Computed values

Sn3Ge3N8 (R-3m) / SevenNet-0 (machine-learned potential) (remark: without LO-TO splitting) / highest phonon wavenumber at q = 0 (without LO–TO splitting) 738 1/cm
ZrGeSi4O12 (C2) / rigid-ion Morse (force field) (remark: without LO-TO splitting) / highest phonon wavenumber at q = 0 (without LO–TO splitting) 1061 1/cm
AlLa₂O₆Ru (I4/m) / MACE-MPA-0 (machine-learned potential) (remark: without LO-TO splitting) / highest phonon wavenumber at q = 0 (without LO–TO splitting) 631 1/cm
LuO₃Y (P3m1), keeping the LaYO₃ lattice / DFT-PBEsol (remark: without LO-TO splitting) / highest phonon wavenumber at q = 0 (without LO–TO splitting) 470 1/cm
Br₂CsIPb (P4/mmm), +1.6% (100) biaxial strain / DFT-PBEsol (remark: without LO-TO splitting) / highest phonon wavenumber at q = 0 (without LO–TO splitting) 87 1/cm
AsBrNaY (P4/mmm) / CHGNet 0.3.0 (machine-learned potential) (remark: without LO-TO splitting) / highest phonon wavenumber at q = 0 (without LO–TO splitting) 133 1/cm
wurtzite indium arsenide (P6₃mc), -3% (0001) biaxial strain / GFN1-xTB (tight binding) (remark: without LO-TO splitting) / highest phonon wavenumber at q = 0 (without LO–TO splitting) 245 1/cm; vs expt.: InAs (P63mc): highest zone-centre phonon = 217.2 cm⁻¹ (nanostructure, 78 K, Raman scattering)
AlZn (P6̄m2) / DFT-PBE (remark: doubtful: the result may have an error that comes from the set-up or the analysis; without LO-TO splitting) / highest phonon wavenumber at q = 0 (without LO–TO splitting) 199 1/cm
Bi2S3 (R-3m) / PBE+D3(BJ) (remark: without LO-TO splitting) / highest phonon wavenumber at q = 0 (without LO–TO splitting) 264 1/cm
B2 cobalt aluminide (Pm3̄m), +4.5% [111] uniaxial strain / DFT (LDA) (remark: without LO-TO splitting) / highest phonon wavenumber at q = 0 (without LO–TO splitting) 354 1/cm
Hf2Zr3S10, sheet / PET-MAD-S 1.6 (machine-learned potential) (remark: without LO-TO splitting) / highest phonon wavenumber at q = 0 (without LO–TO splitting) 343 1/cm
AlN₂Sc (P3m1) / DFT (LDA) (remark: without LO-TO splitting) / highest phonon wavenumber at q = 0 (without LO–TO splitting) 672 1/cm
BGaSb₂ (P4̄m2) / PET-OMAD-S+D3(BJ) (machine-learned potential) (remark: without LO-TO splitting) / highest phonon wavenumber at q = 0 (without LO–TO splitting) 527 1/cm
KAlF4 (I-4m2), +4.5% shear strain between [100] and [001] / DFT-PBE (remark: without LO-TO splitting) / highest phonon wavenumber at q = 0 (without LO–TO splitting) 760 1/cm
SrCaO2 (R-3m) / PW91 (remark: without LO-TO splitting) / highest phonon wavenumber at q = 0 (without LO–TO splitting) 438 1/cm
germanium carbide (GeC) (P3m1) / DFT-r2SCAN (remark: without LO-TO splitting) / highest phonon wavenumber at q = 0 (without LO–TO splitting) 791 1/cm
AgAu₂In (F4̄3m) / PET-MAD-S 1.6 (machine-learned potential) (remark: without LO-TO splitting) / highest phonon wavenumber at q = 0 (without LO–TO splitting) 122 1/cm
MoSSe, isolated sheet, biaxial strain ε∥ = +2% / Stillinger-Weber (force field) (remark: without LO-TO splitting) / highest phonon wavenumber at q = 0 (without LO–TO splitting) 489 1/cm
wurtzite indium antimonide, +1% (112̄0) biaxial strain / DFT-PBE (remark: without LO-TO splitting) / highest phonon wavenumber at q = 0 (without LO–TO splitting) 164 1/cm; vs expt.: unstrained InSb (zincblende, F-43m): highest zone-centre phonon = 179.6 cm⁻¹ (300 K, polarized micro-Raman)
Ru2Co2PdNi3 (Pmm2) / PET-OMat-S (machine-learned potential) (remark: without LO-TO splitting) / highest phonon wavenumber at q = 0 (without LO–TO splitting) 234 1/cm
cubic GeO₃Ti / SevenNet-0 (machine-learned potential) (remark: without LO-TO splitting) / highest phonon wavenumber at q = 0 (without LO–TO splitting) 531 1/cm
Al₃In₄P₇ (R3m) / PET-MAD-S 1.6 (machine-learned potential) (remark: without LO-TO splitting) / highest phonon wavenumber at q = 0 (without LO–TO splitting) 456 1/cm
As₆Ga₅In (P3m1) / DFT-PBEsol (remark: without LO-TO splitting) / highest phonon wavenumber at q = 0 (without LO–TO splitting) 276 1/cm
GeIrNi (Amm2) / MACE-MPA-0 (machine-learned potential) (remark: without LO-TO splitting) / highest phonon wavenumber at q = 0 (without LO–TO splitting) 283 1/cm
Zr2Ta (P3m1) / PET-MAD-S 1.6 (machine-learned potential) (remark: without LO-TO splitting) / highest phonon wavenumber at q = 0 (without LO–TO splitting) 185 1/cm
FeLaSi (P4/nmm), +1% [110] uniaxial strain / DFT-PBEsol (remark: without LO-TO splitting) / highest phonon wavenumber at q = 0 (without LO–TO splitting) 384 1/cm
cubic aluminum antimonide, uniaxial [001] strain of +3%, laterally clamped / DFT-PBEsol (remark: without LO-TO splitting) / highest phonon wavenumber at q = 0 (without LO–TO splitting) 302 1/cm; vs expt.: unstrained AlSb (F-43m): highest zone-centre phonon = 319 cm⁻¹ (infrared reststrahlen reflectivity)
CGe₂Si (Pmm2), -2% [010] uniaxial strain / PET-MAD-S 1.6 (machine-learned potential) (remark: doubtful: it relaxed to a cell whose proportions differ from the given one's by over 8%; without LO-TO splitting) / highest phonon wavenumber at q = 0 (without LO–TO splitting) 641 1/cm
HgMgS₂ (R3m), uniaxial [112̄0] strain of -2.4%, laterally clamped / DFT (LDA) (remark: without LO-TO splitting) / highest phonon wavenumber at q = 0 (without LO–TO splitting) 359 1/cm
C₂SiSn (P4̄m2), +1% (100) biaxial strain / DFT-PBEsol (remark: without LO-TO splitting) / highest phonon wavenumber at q = 0 (without LO–TO splitting) 694 1/cm
1T-germanium diselenide (P3̄m1), keeping the SnSe₂ lattice / optB88-vdW (remark: without LO-TO splitting) / highest phonon wavenumber at q = 0 (without LO–TO splitting) 230 1/cm
K₈S₃Se (Pm3̄m) / PBE+D3(BJ) (remark: without LO-TO splitting) / highest phonon wavenumber at q = 0 (without LO–TO splitting) 182 1/cm